Simulation summary

With r2SCAN+DMFT at 600 K with a fixed double counting, paramagnetic, we obtain for Heusler FeCo2Si (double counting: fixed, bands: r2scan, kelvin: 600) a PM-state E_gap (DMFT) of 0.0 eV, a largest long-lived local moment along one axis in paramagnetic DMFT of 2.47 Bohr magnetons and a maximum DMFT instantaneous local moment √⟨m_z²⟩ of 2.70 Bohr magnetons. With r2SCAN+rVV10, we obtain for K4Mg3H10 [I4/mmm] a G of 26 GPa and a Young's modulus of 60 GPa. Experimentally, Sr3B2S6 (C2/c) has a volume of 23.05 Å³/atom (diffraction). With DFT (r2SCAN), we obtain for monoclinic Sr3B2S6 [C2/c] a cell volume per atom of 23 Å^3/atom. With DFT (r2SCAN), we obtain for the orthorhombic Y3Si (111) surface [Pnma] a specific surface energy of 1.1 J m⁻². Experimentally, GaAgTe2 (I-42d) has a volume of 29.51 Å³/atom (diffraction). Calculations on chalcopyrite GaAgTe2 with HSEsol yield a cell volume per atom of 30 Å^3/atom. Calculations on rhombohedral Ca2PH [R-3m] with derived from diffusion Monte Carlo on cohesion (with LDA's fixed nodes) and from the RPA on formation and cohesion (on r2SCAN's orbitals) yield a cohesive-energy deficit in the random-phase approximation (RPA) of 0.13 eV per atom. Calculations on the cubic Zn7Mo (110) surface [Fm-3m] with DFT (r2SCAN) yield a specific surface energy of 1.4 J m⁻². With DFT (r2SCAN), we obtain for cubic Ir7Mn [Fm-3m] a cell volume per atom of 14 Å^3/atom. With DFT (r2SCAN), we obtain for orthorhombic GaV5C2 [Amm2] (spin-unpolarized) a cell volume per atom of 12 Å^3/atom. With r2SCAN+rVV10, we obtain for trigonal Cd3Te2S [P3m1] a density of 5.53 g/cm³, an energy relative to competing phases of 45 meV/atom and an atomization energy per atom of 2.56 eV per atom. Calculations on RhCu8 [I4/mmm] with DFT (r2SCAN) yield a G of 56 GPa and a Young's modulus of 151 GPa. With DFT (r2SCAN), we obtain for tetragonal BiPd9Mn2 [P4/mmm] a cell volume per atom of 16 Å^3/atom.